Simulation summary

In experiments on LuPd3 (Pm-3m), the volume is 16.35 Å³/atom (diffraction). r²SCAN predicts that LuPd3 (Pm-3m, No. 221) has a volume of 16.6 Å³ per atom.

r²SCAN predicts that SrGaGeH (P3m1, No. 156) has a volume of 19.2 Å³ per atom.

r²SCAN gives YCoNi (Imma, No. 74) a volume of 15.3 Å³ per atom.

HSE gives Li2CaTiO4 (I-42m, No. 121) a volume of 11.2 Å³ per atom.

r²SCAN gives Ba3O2(SO4) (Cmc21) a volume of 19.8 Å³ per atom.

r²SCAN gives SrCa(O2)2 (P4/mmm, No. 123) a volume of 13.0 Å³ per atom.

r²SCAN gives KCaF3 (Pm-3m) a volume of 17.2 Å³ per atom.

r²SCAN predicts that CaBi2Te4 (R-3m, No. 166) has a volume of 35.6 Å³ per atom.

HSEsol gives La16Mo7TeO48 (Cm, No. 8) a volume of 15.7 Å³ per atom.

HSE gives Mg2InTaO6 (R3, No. 146) a volume of 11.2 Å³ per atom.

r2SCAN+rVV10 gives PrNiIn4 (Cmcm) a volume of 22.2 Å³ per atom.

r²SCAN gives Zr5Ti7O24 (Pc) a volume of 10.7 Å³ per atom.

vdW-DF3-opt2 gives InSb2Te4 (R-3m, No. 166) a volume of 31.6 Å³ per atom.

r²SCAN predicts that Ba2SrIn2O6 (I4/mmm) has a volume of 16.6 Å³ per atom.

HSE predicts that Cu2InGaS4 (I-42m, No. 121) has a volume of 20.2 Å³ per atom.

As measured, BaSe3 (P-421m) has a volume of 28.15 Å³/atom (diffraction). r2SCAN+rVV10 predicts that BaSe3 (P-421m) has a volume of 28.3 Å³ per atom.